Computed values

As measured, Sr2SnS4 (Ama2) has a volume of 26.61 Å³/atom (diffraction). Sr2SnS4 [P21/m] was studied in r2SCAN+rVV10, where its volume equals 26.6 Å³ per atom. MoO6SiV2 [P1] was studied in r2SCAN+U, where its mean Bader charge (V) equals 1.75 e, its mean Bader charge (Mo) equals 1.87 e, its mean Bader charge (Si) equals 3.31 e and its mean Bader charge (O) equals -1.45 e. AgPu2S4 [Fd-3m] was studied in r2SCAN+rVV10, where its mean Bader basin volume (Ag) equals 24.2 Å³, its mean Bader basin volume (Pu) equals 19.4 Å³ and its mean Bader basin volume (S) equals 29.3 Å³. BaCa2Ag3 [P4/mmm] was studied in r2SCAN meta-GGA, where its interband ε2 (0.5 eV) equals 65, its interband ε2 (0.75 eV) equals 17, its interband ε2 (1 eV) equals 11, its interband ε2 (1.25 eV) equals 5.4, its interband ε2 (1.5 eV) equals 7.5 and its interband ε2 (2 eV) equals 10. Within r2SCAN meta-GGA, IrNb2Ni2 [P4/mbm] is found to have a shear modulus of 118 GPa, a Young's modulus of 306 GPa, a Poisson ratio of 0.30, a density of 11.7 g/cm³, a hydrostatic bulk modulus of 253 GPa and a universal anisotropy index of 0.08. Within r2SCAN meta-GGA, CInTiZr2 [P4/mmm] is found to have a magnetic moment of 0.19 μB per atom. Cs3SbSe4 [Pnma] was studied in r2SCAN+rVV10, where its hole mass (along a) equals 6.5 m_e, its hole mass (along b) equals 7.2 m_e and its hole mass (along c) equals 15 m_e. Within r2SCAN meta-GGA, YZn8Zr3 [P3m1] is found to have a resistivity times mean free path along worst axis of 21.8 ×10⁻¹⁶ Ω m² and a spin polarisation of current of -36 %. K2PtTe2 [Immm] was studied in r2SCAN+rVV10, where its electron density of states mass equals 2.0 m_e, its effective density of conduction states at 300 K equals 7.2e+19 per cm³, its distance to the next conduction band equals 2.13 eV, its hole mass equals 1.4 m_e, its hole density of states mass equals 1.8 m_e and its effective density of valence states at 300 K equals 5.9e+19 per cm³. Within r2SCAN meta-GGA, BRh2RuSc [P4/mmm] is found to have a states at the Fermi level per eV per atom of its element (Sc 3d) of 0.089, a states at the Fermi level per eV per atom of its element (Ru 4d) of 0.86, a states at the Fermi level per eV per atom of its element (Rh 4d) of 0.54 and a states at the Fermi level per eV per atom of its element (B 2p) of 0.032. Within r2SCAN+U, CdCl6MnNa2 [R3] is found to have an energy above hull of 21 meV/atom and a density of 2.98 g/cm³. AgB12H12 [P-1] was studied in r2SCAN+rVV10 shifted to the HSE06 gap, where its refractive index at 589 nm (at 9° from b) equals 1.58, its refractive index at 589 nm (at 34° from a) equals 1.86 and its refractive index at 589 nm (nearly perpendicular to the ab plane) equals 1.86. F5Pu2 [C2/c] was studied in r2SCAN shifted to the HSE06 gap, where its refractive index at long wavelengths equals 2.14, its electronic permittivity equals 4.58, its birefringence at long wavelengths equals 0.720, its birefringence at 589 nm equals 1.150, its onset of direct absorption at 1 per μm equals 1.53 eV and its theoretical onset above band gap equals 0.01 eV. OPoU [P4/nmm] was studied in HSE06 hybrid DFT, where its theoretical least direct gap equals 0.12 eV. Within r2SCAN+rVV10, recoil-free γ-ray resonance absorption by europium-151 in EuInS4Yb [Pnma] is found to have an isomer shift against EuF3 (Eu) of -6.8 mm/s, a quadrupole coupling (Eu) of 2.47 mm/s, a field gradient Vzz (Eu) of 1.96 ×10²¹ V/m² and a field gradient's asymmetry (Eu) of 0.54. Al3CoEr2 [P63/mmc] was studied in r2SCAN meta-GGA, where its mean Bader charge (Er) equals 1.32 e, its mean Bader charge (Co) equals -1.64 e and its mean Bader charge (Al) equals -0.34 e.